Simulation summary

Task: estimate the the RPA on formation and cohesion (on r2SCAN's orbitals) result for C54 TiGe2 in Fddd (remark: from hcp Ti).
Answer: random-phase-approximation (RPA) formation energy -0.38 eV/atom

Task: estimate the the RPA on formation and cohesion (on r2SCAN's orbitals) result for cubic ordered Ta$_{0.5}$Nb$_{0.5}$Re in Fm-3m.
Answer: random-phase-approximation (RPA) formation energy -0.41 eV/atom and RPA cohesive energy 8.10 eV/atom

Q: What does the RPA on formation and cohesion (on r2SCAN's orbitals) give for tetragonal V$_4$Mo$_3$Tc intermetallic in I4/mmm?
A: The random-phase-approximation (RPA) formation energy is -0.19 eV/atom.

Q: What does the RPA on formation and cohesion (on r2SCAN's orbitals) give for triclinic ordered K$_{0.5}$Li$_{0.5}$YGeS$_3$ in P-1?
A: The random-phase-approximation (RPA) formation energy is -1.46 eV/atom.

Q: What does the RPA on formation and cohesion (on r2SCAN's orbitals) give for trigonal potassium scandium sulfide (K$_2$Sc$_6$S$_9$) in P-31m?
A: The random-phase-approximation (RPA) formation energy is -2.06 eV/atom.

Q: What does the RPA on formation and cohesion (on r2SCAN's orbitals) give for Lu3AlN in Pm-3m?
A: The random-phase-approximation (RPA) formation energy is -0.87 eV/atom and the RPA cohesive energy is 4.90 eV/atom.

Q: What does the RPA on formation and cohesion (on r2SCAN's orbitals) give for orthorhombic cesium nickel boride (CsNi$_2$B$_2$) in Cmcm?
A: The random-phase-approximation (RPA) formation energy is -0.09 eV/atom.

Q: What does the RPA on formation and cohesion (on r2SCAN's orbitals) give for trigonal PtSn$_4$ intermetallic in P3$_1$21 (remark: from white Sn)?
A: The random-phase-approximation (RPA) formation energy is -0.29 eV/atom.

Task: estimate the the RPA on formation and cohesion (on r2SCAN's orbitals) result for LiAu3 in Pm-3m.
Answer: random-phase-approximation (RPA) formation energy -0.33 eV/atom and RPA cohesive energy 3.15 eV/atom

Task: estimate the the RPA on formation and cohesion (on r2SCAN's orbitals) result for tetragonal nickel beryllium boride (Ni$_5$BeB$_2$) in I4/mcm.
Answer: random-phase-approximation (RPA) formation energy -0.23 eV/atom and RPA cohesive energy 4.69 eV/atom

Q: What does the RPA on formation and cohesion (on r2SCAN's orbitals) give for rhombohedral cesium carbide (CsC$_6$) in R-3m?
A: The random-phase-approximation (RPA) formation energy is -0.08 eV/atom.

Q: What does the RPA on formation and cohesion (on r2SCAN's orbitals) give for Zr3N4 in C2/m (remark: from hcp Zr)?
A: The random-phase-approximation (RPA) formation energy is -1.63 eV/atom.

Task: estimate the the RPA on formation and cohesion (on r2SCAN's orbitals) result for hcp Ni.
Answer: random-phase-approximation (RPA) formation energy 0.00 eV/atom and RPA cohesive energy 4.26 eV/atom
Experimentally, Ni (Fm-3m) has a cohesive energy of 4.46 eV per atom (heat of atomization).

Q: What does the RPA on formation and cohesion (on r2SCAN's orbitals) give for tetragonal Au$_2$InAl$_2$Sn intermetallic in P-4m2 (remark: from fcc In and white Sn)?
A: The random-phase-approximation (RPA) formation energy is -0.30 eV/atom.

Q: What does the RPA on formation and cohesion (on r2SCAN's orbitals) give for tetragonal K$_2$Sr$_3$Ti$_4$O$_{11}$F$_2$ in I4/mmm (remark: from hcp Ti)?
A: The random-phase-approximation (RPA) formation energy is -3.28 eV/atom.

Task: estimate the the RPA on formation and cohesion (on r2SCAN's orbitals) result for thoreaulite (SnTa$_2$O$_6$) (remark: from white Sn).
Answer: random-phase-approximation (RPA) formation energy -2.69 eV/atom

Q: What does the RPA on formation and cohesion (on r2SCAN's orbitals) give for tetragonal BaAl$_4$ intermetallic in I4/mmm?
A: The random-phase-approximation (RPA) formation energy is -0.34 eV/atom and the RPA cohesive energy is 3.28 eV/atom.
Measurements on it find a formation enthalpy of -28 kcal/mol, or -0.243 eV/atom (298 K).

Q: What does the RPA on formation and cohesion (on r2SCAN's orbitals) give for NiAs-type TiSb in P6$_3$/mmc (remark: from hcp Ti)?
A: The random-phase-approximation (RPA) formation energy is -0.56 eV/atom.
Experiment gives it a formation enthalpy of -126.6 kJ/mol (powder, 298 K, high-temperature direct synthesis calorimetry).

Task: estimate the the RPA on formation and cohesion (on r2SCAN's orbitals) result for tetragonal WPt$_3$ intermetallic in I4/mmm.
Answer: random-phase-approximation (RPA) formation energy -0.28 eV/atom and RPA cohesive energy 6.57 eV/atom

Q: What does the RPA on formation and cohesion (on r2SCAN's orbitals) give for Pt2Mo-type VNi$_2$ in Immm?
A: The random-phase-approximation (RPA) formation energy is -0.22 eV/atom.

Q: What does the RPA on formation and cohesion (on r2SCAN's orbitals) give for CaInN in P4/nmm (remark: from fcc In)?
A: The random-phase-approximation (RPA) formation energy is -0.59 eV/atom.

Q: What does the RPA on formation and cohesion (on r2SCAN's orbitals) give for zinc-blende GeC in F-43m?
A: The random-phase-approximation (RPA) formation energy is 0.25 eV/atom and the RPA cohesive energy is 5.23 eV/atom.

Task: estimate the the RPA on formation and cohesion (on r2SCAN's orbitals) result for tetragonal PdHg$_2$ intermetallic in P4/mmm.
Answer: random-phase-approximation (RPA) formation energy -0.21 eV/atom and RPA cohesive energy 1.66 eV/atom

Task: estimate the the RPA on formation and cohesion (on r2SCAN's orbitals) result for LaRuGe in P4/nmm.
Answer: random-phase-approximation (RPA) formation energy -0.66 eV/atom